Simulation summary

- HgAl$_{2}$S$_{4}$ (space group Fd$\bar{3}$m, cubic): PW91 volume 20 Å³ per atom; vs measured: HgAl2S4 (I-4): volume 22.07 Å³/atom (diffraction)
- InTe (space group R3m, rhombohedral): PBE+D3(BJ) volume 35 Å³ per atom; vs measured: InTe (Fm-3m): volume 29.22 Å³/atom (diffraction)
- monoclinic cesium hydrogen sulfate, -0.8% uniaxial strain along [100]: SevenNet-0 (machine-learned potential) volume 17 Å³ per atom; vs measured: unstrained CsHSO4 (P21/c): volume 16.35 Å³/atom (diffraction)
- wurtzite ZnTe: DFT (PBEsol) volume 28 Å³ per atom; vs measured: volume 27.59 Å³/atom (diffraction)
- TiSnTe$_{4}$ (space group P3m1, trigonal): rVV10 volume 31 Å³ per atom
- rhombohedral LaAlO3 (space group R-3c), -2% biaxial strain in the (0001) plane: DFT (PBEsol) volume 10 Å³ per atom; vs measured: unstrained LaAlO3 (R-3c): volume 10.85 Å³/atom (diffraction)
- ZrTaC$_{2}$ (space group R$\bar{3}$m, rhombohedral), +1.2% uniaxial strain parallel to [0001]: PET-OMat-S (machine-learned potential) volume 12 Å³ per atom
- GaAlNAs (space group P3m1): DFT (PBEsol) volume 16 Å³ per atom
- Lu$_{2}$O$_{2}$Se (space group P$\bar{3}$m1, trigonal): WC volume 16 Å³ per atom
- TaWTi$_{2}$N$_{4}$ (space group P3m1, trigonal), +1.6% uniaxial strain parallel to [0001]: DFT (PBEsol) volume 10 Å³ per atom
- A15 Ta$_{3}$Sn: MACE-MPA-0 (machine-learned potential) volume 19 Å³ per atom; vs measured: volume 18.36 Å³/atom (diffraction)
- Pd7Ga3 (space group C2/m), -1% biaxial strain in the (001) plane: PET-OMAD-S (machine-learned potential) volume 14 Å³ per atom
- WCoCuAl (space group P4mm, tetragonal), -1% uniaxial strain parallel to [100]: EAM (force field) volume 14 Å³ per atom
- LiBiO3 (space group R-3c), at 7.5 GPa: DFT (PBEsol) volume 11 Å³ per atom
- Cd3HgTe4 (space group R3m): MACE-MPA-0 (machine-learned potential) volume 37 Å³ per atom
- TiSiC2 (space group P3m1), +1.2% biaxial strain in the (0001) plane: RPBE volume 12 Å³ per atom
- 3R-MoS$_{2}$ (space group R3m, rhombohedral), at a pressure of 0.5 GPa: PET-OMat-S+D3(BJ) (machine-learned potential) volume 17 Å³ per atom; vs measured: MoS2 (R3m) at ambient pressure: volume 17.68 Å³/atom (diffraction)
- ordered SnS$_{0.5}$Se$_{0.25}$Te$_{0.25}$ (space group C2/m, monoclinic), (100) in-plane biaxial strain of +0.5%: DFT (r2SCAN) volume 27 Å³ per atom
- AlBNP (space group P3m1, trigonal): rev-vdW-DF2 volume 12 Å³ per atom
- α-LiGaO$_{2}$ (space group R$\bar{3}$m, rhombohedral): DFT (PBEsol) volume 9 Å³ per atom; vs measured: LiGaO2 (Pna21): volume 10.75 Å³/atom (diffraction)
- TaMoC$_{2}$ (space group P4/mmm, tetragonal): WC volume 11 Å³ per atom
- Cs2PbGeI6 (space group P4/mmm), at 1.5 GPa: PET-OMAD-S (machine-learned potential) volume 41 Å³ per atom
- BaSrHf2O6 (space group Imm2), at 5 GPa: PET-OMAD-S (machine-learned potential) volume 13 Å³ per atom
- PHF2 (space group P212121): PET-OMat-S+D3(BJ) (machine-learned potential) volume 13 Å³ per atom
- Mo$_{2}$Ti$_{2}$CN$_{3}$ (space group R3m, rhombohedral): DFT (r2SCAN) volume 10 Å³ per atom
- Ge$_{2}$BiSbTe$_{5}$ (space group Cm, monoclinic), (001) in-plane biaxial strain of -1.5%: PET-MAD-S 1.6 (machine-learned potential) volume 32 Å³ per atom
- CaAgAs (space group P6$_{3}$/mmc, hexagonal), +1% uniaxial strain parallel to [11$\bar{2}$0]: SevenNet-l3i5 (machine-learned potential) volume 23 Å³ per atom; vs measured: unstrained CaAgAs (P-62m): volume 21.32 Å³/atom (diffraction)
- CsCl-type CsAu (space group Pm-3m): DFT (r2SCAN) volume 39 Å³ per atom; vs measured: volume 38.71 Å³/atom (diffraction)
- MgSnGe$_{2}$Sb$_{4}$ (space group Cm, monoclinic), -3% uniaxial strain parallel to [010]: MACE-MPA-0 (machine-learned potential) volume 26 Å³ per atom
- PbGe$_{3}$Si$_{2}$N$_{8}$ (space group Pm, monoclinic): PET-MAD-S 1.6 (machine-learned potential) volume 12 Å³ per atom
- Hf$_{2}$TiNiSi$_{4}$ (space group Pm, monoclinic): MACE-MPA-0 (machine-learned potential) volume 15 Å³ per atom
- Mn$_{3}$PO$_{7}$ (space group R3m, rhombohedral): MACE-MPA-0 (machine-learned potential) volume 12 Å³ per atom